Calculated properties

| crystal | space group | case | theory | remark | result | measured |
|---|---|---|---|---|---|---|
| cubic BAs | - | - | r²SCAN | - | volume 13.7 Å³/atom | volume 13.63 Å³/atom (diffraction) |
| CuZrWO6 | P4_2nm, no. 102 | ε_biax = +2% in the (110) plane, all other strains zero | GGA-PBEsol | - | mean distance to the nearest neighbour 1.963 Å; shortest distance from O to its first shell of neighbours 1.898 Å; longest distance from O to its first shell of neighbours 2.171 Å | - |
| MnI2 | - | two-dimensional crystal, at the lattice parameters of MgI2 | PBE+D2 | - | largest spin moment on one atom 4.168 μB | - |
| Ga6P5As | P-4m2, no. 115 | under uniaxial strain of +1% in the [100] direction, other dimensions fixed | GGA-PBEsol | doubtful | mean electron effective mass 0.32 m_e | - |
| mixed-valence perovskite CsAuCl3 | - | uniaxial [001] strain of +0.8% | GGA-PBEsol | - | energy relative to the unstrained cell 0.115 meV/atom; uniaxial stress, positive in tension 0.253 GPa | - |
| HfRuN2 | P3m1, no. 156 | - | r²SCAN+rVV10 | doubtful: it includes the strain energy of another functional's geometry | formation energy -0.58 eV/atom | - |
| TiPt6Si6 | P6/mmm, no. 191 | at 10 GPa | GGA-PBEsol | - | spin polarisation near the Fermi level 3.13 %; largest spin moment on one atom 0.273 μB | - |
| HfZrO4 | Pc | +1% biaxial strain in the (100) plane | r²SCAN | - | mean electron effective mass 1.29 m_e | - |
| Ga2AlAs2Sb | P3m1, no. 156 | - | DFT-LDA | - | formation energy -0.28 eV/atom | - |
| MgCd2ZnS4 | P3m1, no. 156 | - | SevenNet-0+D3(BJ) (machine-learned potential) | - | elastic constant C44 15.78 GPa; Poisson's ratio (Hill average) 0.362; longitudinal speed of sound in a polycrystal 4.613 km/s; transverse speed of sound in a polycrystal 2.145 km/s; elastic Debye temperature 252.9 K | - |
| Cs3LuBr6 | Fm-3m, no. 225 | - | MS2 | doubtful | hole mass (harmonic mean over directions) 2.791 m_e | - |
| LiPF6 | R-3, no. 148 | ε_biax = +3% in the (0001) plane, all other strains zero | GGA-PBE | - | energy relative to the unstrained cell 1.458 meV/atom; mean in-plane stress, positive in tension 0.913 GPa | - |
| MnGeS3 | R3, no. 146 | - | GGA-PBE | not the ground state | density 4.183 g/cm³; mean distance to the nearest neighbour 2.354 Å; lattice constant a 6.142 Å; lattice constant c 16.31 Å; mean distance from the S site to its 4 nearest neighbours 2.447 Å | - |
| L12 MnPt3 | Pm-3m, no. 221 | - | GGA-PBE | - | volume 15.1 Å³/atom | volume 14.83 Å³/atom (diffraction) |
| FeNiB2 | Pmc2_1, no. 26 | uniaxial [100] strain of -1.5% | GGA-PBE | doubtful | density of states within about 0.2 eV of the Fermi level 0.347 states/eV per atom | - |
| Sr2PVO6 | P4/mmm, no. 123 | - | MACE-MPA-0 (machine-learned potential) | - | bulk modulus 139 GPa | - |